First-principles data

- BeCd3Te4 (No. 121): r2SCAN meta-GGA formation energy -0.52 eV atom⁻¹
- L1_2 Rh3Ta at Ta richness 0.18: DFT (PBE) mean electron work function 4.60 eV, scatter in the work function φ 297 meV
- SrTiF6 (R-3m): r2SCAN meta-GGA volume 12.9 A^3/atom
- Ra2ScGaO5 (P-6m2): r2SCAN meta-GGA volume 17.4 A^3/atom
- lithium indium oxide (No. 33): r2SCAN+rVV10 calculated Eg 2.14 eV; vs observed: LiInO2 (I41/amd): optical gap 4.0 eV (from a Tauc plot, at an unstated temperature, by diffuse reflectance, on a powder)
- (001) surface of Si with 2 B, 1 P and 2 H introduced and 2 host Si taken out (structure ID 35294e): PBEsol relative energy (starting structure = 0) -1.87 eV
- CuK6AsO2 (No. 12): r2SCAN+rVV10 total magnetic moment per atom 0.00 μ_B/atom
- ThPS (No. 129): r2SCAN meta-GGA density 7.55 g/cc, decomposition energy ΔEd (compound minus competing phases) 24 meV per atom, cohesion energy 5.86 eV atom⁻¹, DOS at EF 0.31 per eV per atom
- TaS2Cl2 (No. 2), (001) surface: HSE06, with the vacuum from r2SCAN+rVV10 ionization potential from the HSE06 hybrid functional 5.83 eV, HSE06 electron affinity of the most stable surface 3.43 eV
- K2Ag2ZrTe4 (C222), interstitial H: the study of a defect (r2SCAN+rVV10, against HSE06's band edges) E_form (mid-gap Fermi level, growth conditions favoring the defect) 1.65 eV, formation energy of interstitial H⁺ with the Fermi level at the valence band maximum 1.27 eV
- Mo2AcRbO8 (No. 82): r2SCAN meta-GGA formation energy -2.65 eV atom⁻¹
- ordered Sr2NI0.5Cl0.5 (No. 166): r2SCAN+rVV10 formation energy -1.55 eV atom⁻¹
- C11b molybdenum disilicide, (110) surface: DFT (PBE) work function 4.16 eV; vs observed: MoSi2 (I4/mmm): work function 4.73 eV
- ZnMo8Sb (No. 99): r2SCAN meta-GGA formation energy 0.07 eV atom⁻¹
- BaCu2 (P6/mmm): r2SCAN meta-GGA formation energy 0.01 eV atom⁻¹
- Cu2LuAs2 (No. 63): the learned potential PET-MAD, at its own relaxed structure and not DFT's volume after relaxation with a machine learning potential 16.48 A^3/atom, ML-potential energy of formation for structures optimised with the same potential -0.635 eV atom⁻¹, ML-potential decomposition energy (negative if stable, all structures relaxed with the same potential) 53 meV per atom
- WTaSi4 (No. 65): r2SCAN meta-GGA density 9.48 g/cc, decomposition energy ΔEd (compound minus competing phases) 44 meV per atom, cohesion energy 6.11 eV atom⁻¹, DOS at EF 0.22 per eV per atom
- PtIrGe (No. 62): r2SCAN meta-GGA formation energy -0.30 eV atom⁻¹
- Ca3PBrCl2 (No. 123): r2SCAN meta-GGA density 2.64 g/cc
- LaAsSe (No. 129), (001) surface: r2SCAN+rVV10 surface formation energy 0.52 J/m^2
- TlPd3H (No. 221): r2SCAN meta-GGA density 12.72 g/cc, decomposition energy ΔEd (compound minus competing phases) -36 meV per atom, cohesion energy 3.63 eV atom⁻¹, DOS at EF 0.08 per eV per atom
- K2ZnBr4 (P21/m): r2SCAN meta-GGA total magnetic moment per atom 0.00 μ_B/atom
- InRh2Si (No. 59): r2SCAN meta-GGA density 8.81 g/cc, decomposition energy ΔEd (compound minus competing phases) 17 meV per atom, cohesion energy 5.17 eV atom⁻¹, DOS at EF 0.30 per eV per atom
- HfAg2Br6 (No. 148), (10-11) surface: r2SCAN+D4 surface formation energy 0.17 J/m^2
- Ir2BaGeSi (No. 107), (001) surface, alternate slab termination: r2SCAN meta-GGA surface formation energy 0.95 J/m^2
- pyrochlore calcium pyroantimonate: r2SCAN meta-GGA volume 12.6 A^3/atom; vs observed: volume 12.27 Å³/atom (diffraction)
- La2Bi (I4/mmm), (112) surface: DFT (PBE) work function 2.97 eV
- ScGa2 (Imma): DFT (PBE) volume 18.2 A^3/atom; vs observed: volume 18.06 Å³/atom (diffraction)
- V Σ5(310) GB + C + Zr: PBE E_seg -1.10 eV per solute, Rice–Wang embrittling potency -0.142 eV per solute, excess volume per GB area ΔV/A 0.996 Å
- cesium tetrabromopalladate(II) (No. 136): HSE06 hybrid DFT calculated Eg 2.68 eV
- silver tantalate (No. 167): HSE06 hybrid DFT calculated Eg 3.39 eV
- AuCuO3 (No. 9), (010) surface: r2SCAN+rVV10 surface formation energy 1.46 J/m^2